How well do first-principles methods describe C6H9ClN2O6S (P21)?

Volume. In the lab it is 10.12 Å³/atom (293 K, diffraction). Calculations give 9.6 Å³/atom with r2SCAN+rVV10.